Calculated properties

Q: What does r2SCAN meta-GGA give for rhombohedral Al4BNP4 [R3m, rhombohedral]?
A: The crystal density is 2.572 g cm⁻³, the average distance from each atom to its closest neighbor is 2.113 angstrom, the a-axis lattice constant is 3.582 angstrom, the length of lattice vector c is 44.73 angstrom and the average first-shell bond length around the Al site is 2.230 angstrom.

Task: estimate the r2SCAN meta-GGA result for ZrCu2In [Fm-3m].
Answer: crystal density 8.496 g cm⁻³, average distance from each atom to its closest neighbor 2.765 angstrom, a-axis lattice constant 6.386 angstrom and avg. NN distance at the In site (8 neighbors) 2.765 angstrom
Experimentally, it has a = 6.338 Å.